DFT-PBEsol predicts that Mn6IrNiN2 in P4/mmm (at 2.5 GPa) has a cell volume per atom of 10 Å³/atom.

DFT-PBE predicts that WNb in Pm3̄m (at 4 GPa) has a cell volume per atom of 17 Å³/atom.

MACE-MPA-0 (machine-learned potential) predicts that cubic rhenium trioxide in Pm3̄m (R3̄c before relaxation) has a cell volume per atom of 14 Å³/atom. In the lab, it shows a volume of 13.02 Å³/atom (diffraction).

PBE+D3 predicts that SnSSe in P2/m (uniaxially strained by +2% along [001]) has a cell volume per atom of 25 Å³/atom.

DFT-r2SCAN gives VNb₅C₆ in R32 (at 3 GPa) a cell volume per atom of 11 Å³/atom.

DFT-PBE gives LiScFe₂O₄ in P4/mmm (at 2 GPa) a cell volume per atom of 10 Å³/atom.

GFN1-xTB (tight binding) predicts that SiSn in P63/mmc has a cell volume per atom of 19 Å³/atom.

CHGNet 0.3.0+D3(BJ) (machine-learned potential) gives K₁₀N₃I in P6̄m2 (uniaxially strained by +1.2% along [0001]) a cell volume per atom of 35 Å³/atom.

DFT-PBEsol gives Fe₄Co₃Ni in Cmmm (under biaxial strain of -0.5% in the (001) plane) a cell volume per atom of 11 Å³/atom.

vdW-DF-cx predicts that Pb₃GeSe₄ in Cm (at 3 GPa) has a cell volume per atom of 27 Å³/atom.

DFT-PBE predicts that Fe2Co2PtNi3 in P4mm has a cell volume per atom of 12 Å³/atom.

DFT-PBEsol predicts that RuRhAl₂ in P2/m has a cell volume per atom of 13 Å³/atom.

rVV10 gives HfMoSe₂Te₂ in P3m1 a cell volume per atom of 26 Å³/atom.

DFT-PBEsol gives LiDySe₂ in R3̄m a cell volume per atom of 22 Å³/atom.

rev-vdW-DF2 gives 1T-HfS2 in P-3m1 a cell volume per atom of 22 Å³/atom.

DFT-PBEsol gives silicon (Si) a cell volume per atom of 20 Å³/atom. When it is measured, the volume is 20.02 Å³/atom (diffraction).